rVV10 run on CuZnO2 (Pmma) finished: density = 5.013 g/cm³, mean distance to the nearest neighbour = 1.980 Å, lattice constant a = 5.618 Å, lattice constant b = 5.622 Å, lattice constant c = 3.375 Å, mean distance from the Cu site to its 4 nearest neighbours = 1.973 Å
r2SCAN run on MoSi2 (Fm-3m) finished: density = 5.099 g/cm³, mean distance to the nearest neighbour = 2.525 Å, lattice constant a = 5.830 Å, shortest distance from Mo to another atom = 2.525 Å; vs observed: MoSi2 (tetragonal, I4/mmm): density = 6.24 g/cm³ (theoretical density)
rev-vdW-DF2 run on tungsten titanium selenide WTiSe₄ (P-6m2) finished: density = 7.151 g/cm³, mean distance to the nearest neighbour = 2.555 Å, lattice constant a = 3.380 Å, lattice constant c = 12.86 Å, mean distance from the Ti site to its 6 nearest neighbours = 2.550 Å
PBE run on niobium chromium silicide Nb₂CrSi₆ (C222) finished: density = 5.403 g/cm³, mean distance to the nearest neighbour = 2.519 Å, lattice constant a = 4.662 Å, lattice constant b = 8.240 Å, lattice constant c = 6.501 Å, mean distance from the Nb site to its 10 nearest neighbours = 2.674 Å
PBE run on potassium lutetium sulfide KLuS₂ (R-3m) finished: density = 4.611 g/cm³, mean distance to the nearest neighbour = 2.832 Å, lattice constant a = 3.968 Å, lattice constant c = 22.05 Å, mean distance from the Lu site to its 6 nearest neighbours = 2.713 Å; vs observed: a = 3.949 Å (X-ray diffraction)
PBEsol run on calcium manganese copper oxide Ca₂MnCuO₆ (P4/mmm) finished: density = 4.693 g/cm³, mean distance to the nearest neighbour = 2.001 Å, lattice constant a = 5.285 Å, lattice constant c = 3.732 Å, mean distance from the Cu site to its 6 nearest neighbours = 1.897 Å
PBE+D3(BJ) run on Ag₂Ga₂Se₃Te (P3m1) finished: density = 5.477 g/cm³, mean distance to the nearest neighbour = 2.503 Å, lattice constant a = 4.302 Å, lattice constant c = 13.62 Å, mean distance from the Ag site to its 4 nearest neighbours = 2.593 Å
PBE run on InGaScAlS₆ (Cm) finished: density = 3.578 g/cm³, mean distance to the nearest neighbour = 2.393 Å, lattice constant a = 16.82 Å, lattice constant b = 3.706 Å, lattice constant c = 7.012 Å, β of the conventional cell = 107.6 °
PBEsol run on Ba2SbTaO6 (P4/mmm) finished: density = 7.510 g/cm³, mean distance to the nearest neighbour = 2.221 Å, lattice constant a = 4.186 Å, lattice constant c = 8.496 Å, mean distance from the Sb site to its 6 nearest neighbours = 2.165 Å
PBE+D3(BJ) run on TiWS₃Se (P3m1) finished: density = 6.128 g/cm³, mean distance to the nearest neighbour = 2.435 Å, lattice constant a = 3.255 Å, lattice constant c = 12.01 Å, mean distance from the W site to its 6 nearest neighbours = 2.478 Å
PBEsol run on Ru-Co compound Ru₂Co (P-3m1) finished: density = 11.60 g/cm³, mean distance to the nearest neighbour = 2.521 Å, lattice constant a = 2.650 Å, lattice constant c = 12.29 Å, mean distance from the Co site to its 12 nearest neighbours = 2.561 Å
PBEsol run on Re-Ga compound ReGa₂ (P6₃/mmc) finished: density = 11.40 g/cm³, mean distance to the nearest neighbour = 2.487 Å, lattice constant a = 3.469 Å, lattice constant c = 9.108 Å, mean distance from the Ga site to its 3 nearest neighbours = 2.461 Å
PBE run on Ta₂SiN (P4/mmm) finished: density = 11.96 g/cm³, mean distance to the nearest neighbour = 2.399 Å, lattice constant a = 3.393 Å, lattice constant c = 4.875 Å, mean distance from the Ta site to its 6 nearest neighbours = 2.412 Å
PBE run on scandium aluminum gallium phosphide Sc₂AlGaP₄ (P4/mmm) finished: density = 3.538 g/cm³, mean distance to the nearest neighbour = 2.586 Å, lattice constant a = 3.672 Å, lattice constant c = 10.81 Å, mean distance from the P site to its 6 nearest neighbours = 2.632 Å
PBEsol run on SiS₂ (P3₁21) finished: density = 2.432 g/cm³, mean distance to the nearest neighbour = 2.143 Å, lattice constant a = 5.680 Å, lattice constant c = 6.759 Å, mean distance from the S site to its 2 nearest neighbours = 2.146 Å; vs observed: SiS2 (orthorhombic, Ibam): density = 2.04 g/cm³
PBE run on titanium germanide TiGe (P6₃/mmc) finished: density = 4.611 g/cm³, mean distance to the nearest neighbour = 2.532 Å, lattice constant a = 4.449 Å, lattice constant c = 5.063 Å, mean distance from the Ti site to its 4 nearest neighbours = 2.550 Å; vs observed: TiGe (orthorhombic, Pmm2): density = 5.86 g/cm³
r2SCAN run on Cs2NaLaCl6 (P4/mmm), P4/mmm order with 33% unlike pairs finished: density = 3.058 g/cm³, mean distance to the nearest neighbour = 2.906 Å; vs observed: Cs2NaLaCl6 (elpasolite, Fm-3m): density = 3.26 g/cm³ (single crystal, Ce-doped)
PBEsol run on CrCdSTe (P3m1) finished: density = 6.382 g/cm³, mean distance to the nearest neighbour = 2.634 Å, lattice constant a = 3.811 Å, lattice constant c = 6.703 Å, mean distance from the Cd site to its 7 nearest neighbours = 2.959 Å
PBEsol run on bismuth scandium oxide BiScO₃ (R3c) finished: density = 7.420 g/cm³, mean distance to the nearest neighbour = 2.106 Å, lattice constant a = 5.718 Å, lattice constant c = 14.32 Å, mean distance from the Sc site to its 6 nearest neighbours = 2.117 Å
PBEsol run on AuCu3-type ScIn3 (Pm-3m), +1% biaxial strain in the (001) plane finished: density = 7.240 g/cm³, mean distance to the nearest neighbour = 3.152 Å, shortest distance from In to its first shell of neighbours = 3.152 Å, longest distance from In to its first shell of neighbours = 3.178 Å, strain normal to the (001) plane = -0.664 %
PBE+D3(BJ) run on SbNbO₄ (P-6m2) finished: density = 5.931 g/cm³, mean distance to the nearest neighbour = 2.130 Å, lattice constant a = 3.056 Å, lattice constant c = 9.647 Å, mean distance from the O site to its 3 nearest neighbours = 2.130 Å; vs observed: SbNbO4 (stibiocolumbite, Pna21): density = 5.68 g/cm³ (calculated from unit cell, X-ray)
PBEsol run on Hg2STe (P3m1) finished: density = 7.768 g/cm³, mean distance to the nearest neighbour = 2.621 Å, lattice constant a = 4.383 Å, lattice constant c = 7.206 Å, mean distance from the Hg site to its 4 nearest neighbours = 2.695 Å
PBE run on β-BaZn2As2 (I4/mmm) finished: density = 5.880 g/cm³, mean distance to the nearest neighbour = 2.770 Å, lattice constant a = 4.158 Å, lattice constant c = 13.65 Å, mean distance from the Zn site to its 4 nearest neighbours = 2.593 Å; vs observed: a = 4.12, c = 13.578 Å (powder, XRD)
PBEsol run on IrAg (Cmmm) finished: density = 16.23 g/cm³, mean distance to the nearest neighbour = 2.703 Å, lattice constant a = 2.724 Å, lattice constant b = 4.670 Å, lattice constant c = 4.828 Å, mean distance from the Ir site to its 10 nearest neighbours = 2.735 Å
PBEsol run on SbGa₃P₄ (R3m) finished: density = 4.256 g/cm³, mean distance to the nearest neighbour = 2.384 Å, lattice constant a = 3.839 Å, lattice constant c = 41.71 Å, mean distance from the Sb site to its 4 nearest neighbours = 2.736 Å
PBEsol run on Al₃BAs₄ (R3m) finished: density = 3.942 g/cm³, mean distance to the nearest neighbour = 2.312 Å, lattice constant a = 3.859 Å, lattice constant c = 38.36 Å, mean distance from the Al site to its 4 nearest neighbours = 2.417 Å
rVV10 run on CrBN₂ (P-6m2) finished: density = 2.866 g/cm³, mean distance to the nearest neighbour = 1.668 Å, lattice constant a = 2.889 Å, mean distance from the Cr site to its 3 nearest neighbours = 1.668 Å
PBEsol run on Pd2Co7Sn3 (P3m1) finished: density = 10.15 g/cm³, mean distance to the nearest neighbour = 2.497 Å, lattice constant a = 4.210 Å, lattice constant c = 10.46 Å, mean distance from the Pd site to its 14 nearest neighbours = 2.842 Å
PBE run on Ca₃SSe₂ (P-6m2), P-6m2 ordering, 19% unlike pairs finished: density = 3.345 g/cm³, mean distance to the nearest neighbour = 2.932 Å, lattice constant a = 4.102 Å, lattice constant c = 21.13 Å
PBEsol run on Hf3SnO8 (P-43m) finished: density = 9.965 g/cm³, mean distance to the nearest neighbour = 2.054 Å, lattice constant a = 5.070 Å, mean distance from the Sn site to its 4 nearest neighbours = 1.979 Å
PBE run on NiPd3 (Pm-3m) finished: density = 10.95 g/cm³, mean distance to the nearest neighbour = 2.727 Å, lattice constant a = 3.856 Å, mean distance from the Pd site to its 12 nearest neighbours = 2.727 Å
PBEsol run on C15 ZrCr₂ (Fd-3m) finished: density = 7.405 g/cm³, mean distance to the nearest neighbour = 2.635 Å, lattice constant a = 7.049 Å, mean distance from the Cr site to its 6 nearest neighbours = 2.492 Å; vs observed: a = 7.204 Å (C15); ZrCr2 (phase not stated): density = 6.8 g/cm³